First-principles data

Task: estimate the PBEsol+SOC result for Mn2FePb [P4/mmm].
Answer: total magnetic moment per atom 2.0 Bohr magnetons per atom

Q: What does optB86b-vdW give for Sc2Mn2Ni3Rh [Fmmm]?
A: The total magnetic moment per atom is 1.0 Bohr magnetons per atom.

Task: estimate the r²SCAN result for CoCu2SiSe4 [I-42m] (remark: not the ground state).
Answer: total magnetic moment per atom 0.4 Bohr magnetons per atom

Task: estimate the HSE result for Zr3V3C5N [P4/mmm].
Answer: total magnetic moment per atom 0.2 Bohr magnetons per atom

Task: estimate the r²SCAN result for LiIn3Mn4Sn4 [I4mm].
Answer: total magnetic moment per atom 1.2 Bohr magnetons per atom

Task: estimate the vdW-DF2 result for VF4 [P2_1/c].
Answer: total magnetic moment per atom 0.2 Bohr magnetons per atom

Task: estimate the vdW-DF-cx result for TaV2MoO6 [R3] (at 7.5 gigapascals) (remark: doubtful: it relaxed to a cell whose proportions differ from the given one's by over 8%).
Answer: total magnetic moment per atom 0.3 Bohr magnetons per atom

Q: What does HSE12s give for Sr2RuAlO6 [Fm-3m] ((001) biaxial strain, ε_∥ = +1.5%, ε_⊥ = 0) (remark: not the ground state)?
A: The total magnetic moment per atom is 0.3 Bohr magnetons per atom.

Q: What does LDA give for FeN [I4/mmm]?
A: The total magnetic moment per atom is 0.0 Bohr magnetons per atom.

Task: estimate the HSE result for GdScO2 [R-3m] (in the unit cell of LuScO2).
Answer: total magnetic moment per atom 1.7 Bohr magnetons per atom

Task: estimate the HSE result for Li2MoOF5 [Cm].
Answer: total magnetic moment per atom 0.1 Bohr magnetons per atom

Task: estimate the GAM result for InTi2AlSb4 [R3m].
Answer: total magnetic moment per atom 0.2 Bohr magnetons per atom

Task: estimate the GGA-PBEsol result for NbCr3C4 [Pm-3m].
Answer: total magnetic moment per atom 0.5 Bohr magnetons per atom

Task: estimate the GGA-PBEsol result for Mn2AuC [C2/m].
Answer: total magnetic moment per atom 1.2 Bohr magnetons per atom

Task: estimate the r2SCAN+rVV10 result for NiCo [Fddd].
Answer: total magnetic moment per atom 1.3 Bohr magnetons per atom
Experiment gives NiCo (alloy, Fm-3m) a saturation moment per atom of 1.235 μB (magnetic induction).

Task: estimate the HSE06+D3(BJ) result for Eu4AgAs [Cmmm].
Answer: total magnetic moment per atom 5.0 Bohr magnetons per atom

Task: estimate the PBEsol+SOC result for MgSc2Rh [P4mm] (at 6 GPa).
Answer: total magnetic moment per atom 0.0 Bohr magnetons per atom

Task: estimate the vdW-DF-cx result for ZrIr2Fe [P4/mmm].
Answer: total magnetic moment per atom 0.5 Bohr magnetons per atom

Task: estimate the LDA result for Ti3RuCd2 [P4/mmm].
Answer: total magnetic moment per atom 0.0 Bohr magnetons per atom

Task: estimate the SCAN+rVV10 result for PrCrO3 [R-3c].
Answer: total magnetic moment per atom 1.0 Bohr magnetons per atom

Task: estimate the HSE result for NiC2N2SeS [Cm] (+3% uniaxial strain along [010], other dimensions held).
Answer: total magnetic moment per atom 0.3 Bohr magnetons per atom

Task: estimate the PBEsol+SOC result for FePdNi [I4mm].
Answer: total magnetic moment per atom 1.3 Bohr magnetons per atom

Task: estimate the AM05 result for VNi [Pm-3m].
Answer: total magnetic moment per atom 0.5 Bohr magnetons per atom

Task: estimate the GGA-PBEsol result for SrCaMn4P4 [Cmmm].
Answer: total magnetic moment per atom 0.5 Bohr magnetons per atom

Q: What does PBEsol+SOC give for Nb2MoCo [P4/mmm]?
A: The total magnetic moment per atom is 0.2 Bohr magnetons per atom.

Task: estimate the r²SCAN result for RbVI3 [P63/mmc] (on the lattice of CsVI3).
Answer: total magnetic moment per atom 0.6 Bohr magnetons per atom

Task: estimate the r²SCAN result for CrAs2 [Pnnm] (remark: not the ground state; doubtful: it relaxed to a cell whose proportions differ from the given one's by over 8%).
Answer: total magnetic moment per atom 0.9 Bohr magnetons per atom

Q: What does GGA-PBEsol give for CaCoF6 [R-3m]?
A: The total magnetic moment per atom is 0.1 Bohr magnetons per atom.

Task: estimate the WC result for VFePt2 [P4/mmm] (remark: doubtful).
Answer: total magnetic moment per atom 0.2 Bohr magnetons per atom

Task: estimate the r2SCAN+rVV10 result for MnSeF [P3m1] (+2.25% [11-20]/[1-100] shear strain).
Answer: total magnetic moment per atom 1.3 Bohr magnetons per atom

Task: estimate the HSE result for CrTaAs2 [P-3m1].
Answer: total magnetic moment per atom 0.0 Bohr magnetons per atom

Q: What does r²SCAN give for Ni2CoGa [F-43m]?
A: The total magnetic moment per atom is 0.6 Bohr magnetons per atom.